Formula, Symmetry, Case, Functional, Remark, Result, measured
NaLi2AsO4, Pmn2_1, "Pt-on-Li substitution (Pt_Li), 12.5% Pt doping", GW (G₀W₀@HSE06), -, computed widest DOS gap near the Fermi level E_F 3.914 eV; computed E_LUMO − E_HOMO 3.914 eV, -
CaSnO3, R-3, "Cd substituting for Sn, 1 in 6", DFT-HSE06, -, computed widest DOS gap near the Fermi level E_F 2.807 eV; computed E_LUMO − E_HOMO 1.198 eV; cell spin magnetic moment 2 Bohr magnetons; highest spin moment of any atom 0.292 Bohr magnetons, "undoped CaSnO3 (R-3): band gap = 4.4 eV (powder, optical absorption)"
γ-trisilicon tetranitride, -, -, PBEsol+SOC, -, computed widest DOS gap near the Fermi level E_F 3.295 eV; computed E_LUMO − E_HOMO 3.295 eV, band gap = 4.8 eV (c (cubic))
orpiment (diarsenic trisulfide), P2_1/c, "Bi-on-As substitution (Bi_As) (site 2 of 2), 1 out of 16", r2SCAN+D3(BJ), -, computed widest DOS gap near the Fermi level E_F 1.992 eV; computed E_LUMO − E_HOMO 1.992 eV, "undoped As2S3 (monoclinic, P21/c): band gap = 2.5 eV"
potassium copper phosphide (K2CuP), Cmcm, -, optB88-vdW, -, computed widest DOS gap near the Fermi level E_F 1.179 eV; computed E_LUMO − E_HOMO 1.179 eV, -
In5N2P3, Cm, "neutral P interstitial (P_i), 30 atoms per supercell", DFT-HSE06, -, computed widest DOS gap near the Fermi level E_F 0.410 eV; computed E_LUMO − E_HOMO 0.000 eV, -
magnesium vanadium oxide (Mg5VO6), C2/m, "neutral interstitial F atom (F_i), 36 atoms per supercell", DFT-HSE06, doubtful, computed widest DOS gap near the Fermi level E_F 1.618 eV, -
Mg3Zn4S2Se5, R3m, "neutral S interstitial (S_i), 42 atoms per supercell", DFT-HSE06, -, computed widest DOS gap near the Fermi level E_F 2.672 eV; computed E_LUMO − E_HOMO 2.672 eV, -
Hg3Zn3Se2Te4, Cm, "neutral antisite Se on the Te sublattice (Se_Te) (next to 3 Hg and 1 Zn), 36 atoms per supercell", B3LYP, -, computed widest DOS gap near the Fermi level E_F 0.965 eV; computed E_LUMO − E_HOMO 0.965 eV, -
barium bismuth oxide (Ba5Bi2O2), C2/m, -, DFT-HSE06, -, computed widest DOS gap near the Fermi level E_F 1.436 eV; computed E_LUMO − E_HOMO 1.436 eV, -
O2I, P2_1/c, "neutral O monovacancy (V_O) (site 4 of 4), 24 atoms per supercell", DFT (LDA), -, computed widest DOS gap near the Fermi level E_F 1.262 eV; computed E_LUMO − E_HOMO 1.262 eV, -
Pb3CdSSe3, P1, -, rev-vdW-DF2, -, computed widest DOS gap near the Fermi level E_F 0.714 eV; computed E_LUMO − E_HOMO 0.714 eV, -
beta-selenium(IV) oxide, -, -, DFT-r2SCAN, -, computed widest DOS gap near the Fermi level E_F 4.167 eV; computed E_LUMO − E_HOMO 4.167 eV, -
Cs2PtCl2Br2, Pmm2, "neutral Pt-on-Br antisite, 28-atom cell", HSEsol, -, computed widest DOS gap near the Fermi level E_F 1.708 eV; computed E_LUMO − E_HOMO 1.708 eV; cell spin magnetic moment 1 Bohr magnetons; highest spin moment of any atom 0.692 Bohr magnetons, -
antimony(III) sulfide, -, "neutral S monovacancy (V_S) (site 2 of 3) in a sheet, 30 atoms per supercell", sX-LDA, -, computed widest DOS gap near the Fermi level E_F 0.980 eV; computed E_LUMO − E_HOMO 0.980 eV, -
Pb8SSe7, Pmmm, "neutral Pb vacancy (site 4 of 4), 32-atom cell", LC-ωPBE, "doubtful: differences from other cells or methods may come from unequal k-meshes, smearings or other settings", computed widest DOS gap near the Fermi level E_F 4.350 eV; cell spin magnetic moment 2 Bohr magnetons; highest spin moment of any atom 0.136 Bohr magnetons, -
wurtzite GaP, P63mc, "V substituting for Ga, 1 in 18", DD-r2SCANH, -, computed widest DOS gap near the Fermi level E_F 1.880 eV; computed E_LUMO − E_HOMO 1.880 eV; cell spin magnetic moment 2 Bohr magnetons; highest spin moment of any atom 1.834 Bohr magnetons, "GaP (P63mc): band gap = 2.19 eV (nanostructure, film, 10 K, photoluminescence excitation)"
sulfuric anhydride, P2_1/c, -, DFT-r2SCAN, -, computed widest DOS gap near the Fermi level E_F 6.103 eV; computed E_LUMO − E_HOMO 6.103 eV, -
RbSO2H, C2/m, "neutral Rb monovacancy (V_Rb) (10-fold site), 40 atoms per supercell", DD-RSH-CAM, -, computed widest DOS gap near the Fermi level E_F 4.201 eV; computed E_LUMO − E_HOMO 0.000 eV; cell spin magnetic moment 1 Bohr magnetons; highest spin moment of any atom 0.424 Bohr magnetons, -
RhSbSe4, -, "P-on-Se substitution (P_Se) (next to 1 Rh and 2 Sb) in a sheet, 1 out of 24", DFT-HSE06, doubtful, computed widest DOS gap near the Fermi level E_F 0.724 eV, -
lanthanum aluminum oxide (La3AlO6), Cmc2_1, "H-on-O substitution (H_O) (site 3 of 4), 1 out of 24", r2SCAN+D3(BJ)-ATM, -, computed widest DOS gap near the Fermi level E_F 3.773 eV; computed E_LUMO − E_HOMO 0.672 eV, -
magnesium zinc oxide (Mg4Zn3O7), I4/mmm, "Ag-on-Zn substitution (Ag_Zn) (site 2 of 2), 6.67% Ag doping", DFT-PBEsol, "doubtful: the moment doesn't fit the electron count, so bands are partly filled on this k-mesh", computed widest DOS gap near the Fermi level E_F 1.043 eV; computed E_LUMO − E_HOMO 0.000 eV, -
m-zirconium oxide, -, -, HSEsol, -, computed widest DOS gap near the Fermi level E_F 5.232 eV; computed E_LUMO − E_HOMO 5.232 eV, band gap = 5.5 eV
SnGe2SiSe8, P-4, "neutral antisite Sn on the Si sublattice (Sn_Si), 48 atoms per supercell", r2SCAN+D3(BJ)-ATM, -, computed widest DOS gap near the Fermi level E_F 1.880 eV; computed E_LUMO − E_HOMO 1.880 eV, -